First-principles data

AsBaMg$_{2}$P (P4mm) / PET-OMat-S+D3(BJ) (machine-learned potential) / volume per atom: 28.4 Å3/atom
CN$_{4}$Zr$_{5}$ (C2/m), biaxial ε$_{∥}$ = +1%, (100) plane / r2SCAN / volume per atom: 12.4 Å3/atom
Li$_{16}$N$_{8}$OSb$_{2}$ (R-3) / PBE / volume per atom: 9.9 Å3/atom
Au$_{2}$LiNaTe$_{2}$ (P-3m1) / PBE / volume per atom: 25.7 Å3/atom
Ag$_{3}$Sn (P-6m2), at a pressure of 7.5 GPa / WC / volume per atom: 17.5 Å3/atom; vs measured: Ag3Sn (Pmmn) at ambient pressure: volume = 18.49 Å³/atom (diffraction)
In$_{2}$STe (Fmmm), biaxial ε$_{∥}$ = +2%, (100) plane / PET-MAD-S 1.6 (machine-learned potential) / volume per atom: 30.9 Å3/atom
BaCaHf$_{2}$O$_{6}$ (P4mm), P4mm ordered phase, 67% dissimilar pairs / LDA / volume per atom: 13.7 Å3/atom
Bi$_{4}$Nb$_{3}$Ta (Pmm2) / MS2 / volume per atom: 22.4 Å3/atom